{"compound": "CaScSb", "space_group": "P4/nmm, no. 129", "method": "DFT (PBEsol)", "compression modulus [GPa]": 52}
{"compound": "MgWO4", "space_group": "Cmcm, no. 63", "experiment": "MgWO4 (wolframite, P2/c): bulk modulus = 160 GPa (powder, high-pressure x-ray diffraction)", "method": "PET-OMAD-S (machine-learned potential)", "compression modulus [GPa]": 57}
{"compound": "ordered Y2Se1.5S1.5", "space_group": "Pmc2_1, no. 26", "method": "PET-OMat-S (machine-learned potential)", "compression modulus [GPa]": 64}
{"compound": "HfCuIn", "space_group": "P6_3mc, no. 186", "method": "HSE06 hybrid DFT", "compression modulus [GPa]": 110}
{"compound": "ZrRuSi2", "space_group": "R-3m", "method": "HSE06 hybrid DFT", "compression modulus [GPa]": 183}
{"compound": "Si7C", "space_group": "I-42m", "method": "PET-OMAD-S (machine-learned potential)", "compression modulus [GPa]": 109}
{"compound": "Hf4C2AsSe", "space_group": "P-6m2, no. 187", "method": "DFT (PBEsol)", "compression modulus [GPa]": 178}
{"compound": "Co3Ga2B2", "space_group": "Cmmm, no. 65", "method": "DFT (PBEsol)", "compression modulus [GPa]": 203}
{"compound": "BiGaO3", "space_group": "R-3", "method": "HSE06+D3(BJ)", "compression modulus [GPa]": 56}
{"compound": "AgInSeS", "space_group": "Pm, no. 6", "method": "DFT (PBEsol)", "compression modulus [GPa]": 54}
{"compound": "Ra2ZnSeO6", "space_group": "Fm-3m, no. 225", "method": "PET-MAD-S 1.6 (machine-learned potential)", "remark": "doubtful: the cell is unstable against strain in DFT", "compression modulus [GPa]": 137}
{"compound": "In6PAs5", "space_group": "P-4m2", "method": "PET-MAD-S 1.6 (machine-learned potential)", "compression modulus [GPa]": 57}
{"compound": "Cd2MgZnS2Se2", "space_group": "Pm", "method": "DFT (PBEsol)", "compression modulus [GPa]": 58}
{"compound": "ordered Ba0.5Sr0.5InO3", "space_group": "Fm-3m, no. 225", "method": "DFT-LDA", "compression modulus [GPa]": 126}
{"compound": "BeOsSn", "space_group": "I4mm, no. 107", "method": "DFT (PBEsol)", "compression modulus [GPa]": 174}
{"compound": "NaAlP2Se4S2", "space_group": "P1, no. 1", "method": "PET-MAD-S 1.6+D3(BJ) (machine-learned potential)", "compression modulus [GPa]": 28}